{"formula": "uranium iridium silicide (UIr2Si2)", "sg": "No. 129", "xc": "TASK", "remark": "not the ground state", "mean density of states in a window of roughly ±0.2 eV centred on E_F [states/eV per atom]": 1.031, "DOS spin polarization near E_F [%]": 65.15, "maximum site-projected spin moment [μB]": 2.249, "expt.": "ordered moment 0.1 μB (for U, neutron diffraction)"}
{"formula": "ZrSnS2Te2", "sg": "Pm", "case": "sheet, 1 layer", "xc": "SOGGA", "mean density of states in a window of roughly ±0.2 eV centred on E_F [states/eV per atom]": 0.248}
{"formula": "BaIrO3", "sg": "P63mc", "xc": "HSEsol", "mean density of states in a window of roughly ±0.2 eV centred on E_F [states/eV per atom]": 0.365}
{"formula": "tantalum tungsten carbide (TaWC2)", "sg": "No. 187", "case": "(11-20) face, d_slab = 4.4 Å", "xc": "DFT-PBEsol", "mean density of states in a window of roughly ±0.2 eV centred on E_F [states/eV per atom]": 0.641}
{"formula": "Mg2IrZn2", "sg": "C2/c", "case": "(100) surface, 9.1 Å film", "xc": "DFT-HSE06", "mean density of states in a window of roughly ±0.2 eV centred on E_F [states/eV per atom]": 0.327}
{"formula": "HfNiGe", "sg": "Pnma", "case": "(100) surface, 12.9 Å film", "xc": "SG4", "mean density of states in a window of roughly ±0.2 eV centred on E_F [states/eV per atom]": 0.478}
{"formula": "Cr-Mn compound Cr2Mn", "sg": "No. 164", "case": "(0001) face, d_slab = 12.2 Å", "xc": "DFT-PBEsol", "remark": "doubtful", "mean density of states in a window of roughly ±0.2 eV centred on E_F [states/eV per atom]": 1.329}
{"formula": "MnFe4PtNi4", "sg": "P4mm", "case": "(110) surface, 7.2 Å film", "xc": "DFT-r2SCAN", "mean density of states in a window of roughly ±0.2 eV centred on E_F [states/eV per atom]": 0.769, "DOS spin polarization near E_F [%]": -58.21, "maximum site-projected spin moment [μB]": 4.318}
{"formula": "barium ruthenium phosphide (BaRuP)", "sg": "No. 129", "case": "(100) face, d_slab = 8.1 Å", "xc": "vdW-DF2", "mean density of states in a window of roughly ±0.2 eV centred on E_F [states/eV per atom]": 0.983}
{"formula": "Sc-Rh-Ni compound Sc3RhNi2", "sg": "No. 123", "case": "(110) face, d_slab = 6.6 Å", "xc": "r2SCAN+rVV10", "mean density of states in a window of roughly ±0.2 eV centred on E_F [states/eV per atom]": 0.680}
{"formula": "hafnium nickel silicide (HfNi2Si2)", "sg": "No. 129", "case": "(100) face, d_slab = 7.4 Å", "xc": "DFT (LDA)", "mean density of states in a window of roughly ±0.2 eV centred on E_F [states/eV per atom]": 0.607}
{"formula": "manganese aluminum oxide (Mn2AlO6)", "case": "(10-10) slab, thickness ≈ 8 Å, indices referred to the ordered cell, Fe substituted for the outermost Mn", "xc": "DFT-PBEsol", "mean density of states in a window of roughly ±0.2 eV centred on E_F [states/eV per atom]": 0.466, "DOS spin polarization near E_F [%]": 70.13, "maximum site-projected spin moment [μB]": 2.208}
{"formula": "Nb-Pt-Ni compound NbPt6Ni2", "sg": "No. 12", "case": "(100) face, d_slab = 22.0 Å", "xc": "DFT-PBEsol", "mean density of states in a window of roughly ±0.2 eV centred on E_F [states/eV per atom]": 0.932}
{"formula": "Sc-Ru-In compound ScRuIn", "sg": "No. 189", "xc": "DFT-PBEsol", "mean density of states in a window of roughly ±0.2 eV centred on E_F [states/eV per atom]": 0.825, "isotropic shear modulus μ (Hill approximation) [GPa]": 19.92, "Hill-averaged Young's modulus [GPa]": 56.76, "elastic stiffness coefficient c11 [GPa]": 168.4, "elastic stiffness coefficient c12 [GPa]": 157.2, "elastic stiffness coefficient c13 [GPa]": 93.73}
{"formula": "Ba-Pd-Ag-Zn compound BaPdAgZn", "case": "(11-20) slab, thickness ~9 Å, Au replacing the outermost Ag atoms", "xc": "DFT-HSE06", "mean density of states in a window of roughly ±0.2 eV centred on E_F [states/eV per atom]": 0.320}
{"formula": "Ru-Ir-Zn compound Ru2Ir3Zn", "sg": "No. 123", "xc": "vdW-DF", "mean density of states in a window of roughly ±0.2 eV centred on E_F [states/eV per atom]": 0.737}
{"formula": "Au5Ag6Zn", "sg": "Immm", "case": "(001) surface, 18.1 Å film", "xc": "BEEF-vdW", "remark": "doubtful", "mean density of states in a window of roughly ±0.2 eV centred on E_F [states/eV per atom]": 0.297}
{"formula": "Ta-Pt compound TaPt2", "sg": "No. 63", "case": "(001) face, d_slab = 11.8 Å", "xc": "DFT-PBEsol", "mean density of states in a window of roughly ±0.2 eV centred on E_F [states/eV per atom]": 0.520}
{"formula": "(001) Ta2MoGe2Si4 surface", "sg": "No. 5", "case": "d_slab = 19.8 Å", "xc": "DFT-r2SCAN", "mean density of states in a window of roughly ±0.2 eV centred on E_F [states/eV per atom]": 0.468}
{"formula": "Zr6NO2", "sg": "Pnnm", "case": "(001) surface, 9.7 Å film", "xc": "DFT-HSE06", "mean density of states in a window of roughly ±0.2 eV centred on E_F [states/eV per atom]": 0.517}
{"formula": "(110) Sc4GeTe4 surface", "sg": "No. 12", "case": "d_slab = 15.1 Å", "xc": "DFT-PBEsol", "mean density of states in a window of roughly ±0.2 eV centred on E_F [states/eV per atom]": 0.118}
{"formula": "Fe-Pd-Zn compound FePd2Zn", "sg": "No. 123", "case": "(110) face, d_slab = 7.8 Å", "xc": "DFT-r2SCAN", "mean density of states in a window of roughly ±0.2 eV centred on E_F [states/eV per atom]": 0.504, "DOS spin polarization near E_F [%]": -61.58, "maximum site-projected spin moment [μB]": 3.342}
{"formula": "hafnium zirconium titanium nitride (Hf2ZrTiN2)", "sg": "No. 38", "case": "(010) face, d_slab = 7.5 Å", "xc": "DFT-PBEsol", "mean density of states in a window of roughly ±0.2 eV centred on E_F [states/eV per atom]": 0.868}
{"formula": "tungsten rhenium oxide (WReO6)", "sg": "No. 38", "case": "two-dimensional structure, number of layers: 2", "xc": "DFT (LDA)", "mean density of states in a window of roughly ±0.2 eV centred on E_F [states/eV per atom]": 0.310}
{"formula": "Pd-Ni-In compound PdNiIn2", "sg": "No. 225", "case": "(110) face, d_slab = 9.0 Å", "xc": "DFT-HSE06", "mean density of states in a window of roughly ±0.2 eV centred on E_F [states/eV per atom]": 0.351}
{"formula": "zirconium monosulfide (ZrS)", "case": "(100) slab, thickness ~9 Å, O replacing the outermost S atoms", "xc": "HISS", "mean density of states in a window of roughly ±0.2 eV centred on E_F [states/eV per atom]": 0.420}
{"formula": "Ta-Ni compound Ta3Ni4", "sg": "No. 139", "xc": "DFT-r2SCAN", "mean density of states in a window of roughly ±0.2 eV centred on E_F [states/eV per atom]": 0.462}
{"formula": "(110) PtSbSe surface", "sg": "No. 31", "case": "d_slab = 9.6 Å", "xc": "DFT-HSE06", "mean density of states in a window of roughly ±0.2 eV centred on E_F [states/eV per atom]": 0.297}
{"formula": "Pt-Pd-Cu compound Pt4PdCu4", "sg": "No. 139", "xc": "DFT-r2SCAN", "mean density of states in a window of roughly ±0.2 eV centred on E_F [states/eV per atom]": 0.626}
{"formula": "Sc-Zr-In compound ScZr4In", "sg": "No. 65", "case": "(010) face, d_slab = 14.1 Å", "xc": "r2SCAN+SOC", "mean density of states in a window of roughly ±0.2 eV centred on E_F [states/eV per atom]": 1.498}
{"formula": "Ba-Sr-Pd compound Ba2SrPd", "sg": "No. 71", "case": "(010) face, d_slab = 6.1 Å", "xc": "DFT-HSE06", "mean density of states in a window of roughly ±0.2 eV centred on E_F [states/eV per atom]": 0.801}
{"formula": "Ti-Au-Al compound TiAuAl", "sg": "No. 107", "xc": "DFT-HSE06", "mean density of states in a window of roughly ±0.2 eV centred on E_F [states/eV per atom]": 0.412, "avg. Fermi velocity v_F [10⁵ m/s]": 5.288}